Calculated properties

compound, space group, system, theory, remark, calculated band gap [eV], measured
Ti2WHfO8, Cmmm, "(100) surface, 9.9 Å thick", HISS, -, 0.0, -
Pd4Pt3CuFe, Fmm2, -, PBEsol, -, 0.0, -
ZnCd2SeTe2, Cm, "(010) surface, 6.6 Å thick", HSE06, -, 2.4, -
HgIn6Te4, P-1, "(110) surface, 8.1 Å thick", r²SCAN+SOC, -, 0.7, -
ordered PbSe0.5Te0.5, I4_1/amd, "(100) surface, 15.7 Å thick", SCAN, -, 0.7, "bulk PbSe0.5Te0.5 (alloy, Fm-3m): band gap = 0.3 eV (300 K, optical gap)"
AgCl (silver chloride), -, "(001) film, thickness ≈ 8 Å", BLYP, -, 0.8, -
Ga2Rh2Sr, I4/mmm, "(100) surface, 6.5 Å thick", HSE06, -, 0.0, -
Cu2RhMg3, P4/mmm, -, r2SCAN, -, 0.0, -
In2AlN2As, Imm2, "(100) surface, 7.3 Å film", HSE06, -, 1.6, -
YbNi, Pnma, "(010) surface, 7.8 Å thick", BEEF-vdW, 4f levels left out, 0.0, -
AgBaSeF, P4/nmm, "(100) surface, 4.3 Å thick", PBEsol, -, 1.2, -
Ni6Nb2Ta5, R-3m, "(10-11) surface, 4.2 Å thick", PBEsol, -, 0.0, -